Formula  Space group  Case  Theory  Remark  Result  experiment
GaCo2LiS4  I-42m, No. 121  -  PBEsol  doubtful: the gap is so narrow that the bands may be crossed or inverted  calculated bandgap energy 0.11 eV  -
Al3P2Sb  I-4m2, No. 119  under uniaxial strain of +1% in the [001] direction  r2SCAN  -  volume 23.3 A^3/atom  -
Al7P4Sb3  R3m, No. 160  -  PET-OMAD-S (machine-learned potential)  -  elastic tensor component C44 29.16 GPa; VRH Poisson's ratio 0.292; Vickers hardness HV from an empirical formula 4.791 GPa; longitudinal sound velocity vl (polycrystalline) 5.657 km/s; aggregate shear-wave velocity VS 3.067 km/s; θD^el 354.0 K  -
wurtzite CdTe  P6_3mc, No. 186  -  HSE06  -  volume 35.4 A^3/atom  CdTe (F-43m): volume = 34.01 Å³/atom (diffraction)
Al3PAs2  P3m1, No. 156  -  HLE17  -  calculated smallest direct gap 2.779 eV  -
Al4In3As7  R3m, No. 160  -  r²SCAN+rVV10+SOC  -  formation energy per atom -0.48 eV/atom  -
PbBa4TeSe4  I4/m, No. 87  -  r2SCAN  without LO-TO splitting  highest optical phonon frequency at Γ 134 1/cm  -
Mg2NaRbAs2  P4mm, No. 99  -  PET-OMat-S (machine-learned potential)  -  lowest optical phonon frequency at Γ (imaginary shown as negative) 68.48 1/cm  -
Fe3Pt2Pd  P4/mmm  -  optPBE-vdW  -  volume 14.1 A^3/atom  -
Zn2HgCdSe4  P-42m, No. 111  shear strain of +4.5% between the [110] and [001] directions  DD-r²SCANH  -  calculated bandgap energy 1.46 eV  -
Al2O3  R3m, No. 160  (0001) biaxial strain, ε = -1.5%  vdW-DF3-opt2  -  E_strain 7.601 meV/atom; half-trace of the in-plane stress tensor (compression negative) -8.981 GPa  -
Pb2HgI3Cl  Cm, No. 8  -  PBEsol  -  conduction-band effective mass 0.35 m_0  -
MnGa2  P4/mmm  -  r²SCAN+SOC  -  net magnetization 0.71 Bohr magnetons per atom  -
Cu2ZrSi2  Fmmm, No. 69  -  HSE06  -  volume 14.3 A^3/atom  -
NiIrSrP2  I-4m2, No. 119  -  MACE-MPA-0 (machine-learned potential)  -  elastic tensor component C44 17.09 GPa; VRH Poisson's ratio 0.341; longitudinal sound velocity vl (polycrystalline) 3.792 km/s; aggregate shear-wave velocity VS 1.865 km/s; θD^el 236.8 K  -
Pb2Te3  R-3m, No. 166  -  vdW-DF3-opt1  -  calculated bandgap energy 0.00 eV  -
SbSO  I4/mmm, No. 139  -  LDA  -  volume 17.0 A^3/atom  -
Ga2Cu2ZrLu  P-6m2, No. 187  -  r2SCAN  -  ρ_calc 8.541 g/cm3; ⟨dNN⟩ 2.594 angstrom; unit cell dimension a 4.214 angstrom; c-axis length 6.734 angstrom; ⟨d⟩ from the Lu site to its 14 NNs 3.094 angstrom  -
W5Ta3  Im-3m, No. 229  -  PET-MAD-S 1.6 (machine-learned potential)  -  volume 16.6 A^3/atom  -
Sn4SSe2Te  Cmmm, No. 65  -  r2SCAN  -  ρ_calc 5.950 g/cm3; ⟨dNN⟩ 2.972 angstrom; unit cell dimension a 8.535 angstrom; unit-cell edge length b 12.09 angstrom; c-axis length 4.286 angstrom; ⟨d⟩ from the Sn site to its 6 NNs 3.026 angstrom  -
CrNi2  P63/mmc  on the lattice of CrRh2  r2SCAN  -  electronic density of states near the Fermi level (within about 0.2 eV) 1.185 states/eV per atom; near-EF spin polarization 22.43 %; maximum atom-resolved spin moment 2.889 μB  -
Sn2GeSi7  Imm2, No. 44  -  HSE06  -  calculated smallest direct gap 0.673 eV  -
L12 Rh3V  -  -  PBEsol  -  formation energy per atom -0.40 eV/atom  -
Mg2Zn3S5  R3m  -  PBEsol  -  calculated smallest direct gap 2.285 eV  -